{"formula": "tetragonal Ta4ZnB", "sg": "P4/mcc", "xc": "r²SCAN", "bulk modulus [GPa]": 215}
{"formula": "cubic calcium titanate", "sg": "Pm-3m", "xc": "r²SCAN", "remark": "no self-trapped carrier was found", "electron self-trapping energy [eV]": 0.00}
{"formula": "tetragonal Pd4ZnIn3", "sg": "P4/mmm", "case": "(110) surface plane", "xc": "RPBE", "remark": "on (110), next to Pd", "barrier to splitting gaseous H2S in RPBE [eV]": 0.44, "transition-state energy for splitting H2S in RPBE [eV]": 0.44, "energy of H2S's fragments side by side in RPBE [eV]": -0.22}
{"formula": "triclinic CoTi7(CO3)16", "sg": "P-1", "xc": "HSEsol", "density [g/cm³]": 2.65, "energy above competing phases [meV/atom]": 28}
{"formula": "monoclinic Cu13Ge2", "sg": "C2/m", "case": "(11-3) surface plane", "xc": "r²SCAN", "surface energy [J/m²]": 1.3}
{"formula": "cubic In3VO6", "sg": "Ia-3", "case": "(111) surface plane, on: cation", "xc": "r2SCAN+U", "remark": "with the NH3 split", "adsorption energy of NH3 on a metal or metalloid ion [eV]": -1.62}
{"formula": "rhombohedral gallium telluride", "sg": "R-3m", "measured": "GaTe (C2/m): band gap 1.8 eV (0 K); GaTe (P63/mmc): smallest direct gap 1.45 eV (film, optical transmission)", "xc": "HSE06", "calculated least direct gap [eV]": 1.02, "calculated band gap with spin-orbit coupling [eV]": 0.49}
{"formula": "monoclinic Bi2MgO4", "sg": "C2/m", "xc": "DD-RSH-CAM with spin-orbit coupling", "calculated band gap [eV]": 4.0}
{"formula": "rhombohedral ZrP2Se6", "sg": "R3", "xc": "r2SCAN+rVV10", "magnetic moment [μB per atom]": 0.0}
{"formula": "tetragonal Cr3Ni12Zn", "sg": "P4/mmm", "xc": "r²SCAN", "root-mean-square Fermi velocity [10⁵ m/s]": 2.22, "plasma frequency along a [eV]": 3.74, "plasma frequency along b [eV]": 3.74, "plasma frequency along c [eV]": 2.60}
{"formula": "Pb3TiO5", "sg": "P21", "case": "interstitial Na", "xc": "the study of a defect in HSE06 (with r2SCAN's lattice and size correction)", "defect's donor level by HSE06, below the conduction-band bottom [eV]": 0.87, "defect's acceptor level by HSE06, above the valence-band top [eV]": 2.71, "defect's deepest level by HSE06, from the nearer band edge [eV]": 0.87}
{"formula": "monoclinic Mo5C2", "sg": "C2/c", "case": "(31-1) surface plane", "xc": "GGA-PBEsol", "surface energy [J/m²]": 3.1}